DFT results

r2SCAN predicts that CsCl-type rubidium bromide ([110] axis strained uniaxially by +2.25%) (remark: without LO-TO splitting) has a highest optical phonon frequency at Γ of 85 cm⁻¹. Measurements on RbBr (Fm-3m) find a highest zone-centre phonon of 88 cm⁻¹ (film, far-infrared transmission). PBEsol gives Sr2ZnN2 (space group I4/mmm, no. 139) ((100)-plane biaxial strain: +2%) (remark: without LO-TO splitting) a highest optical phonon frequency at Γ of 631 cm⁻¹.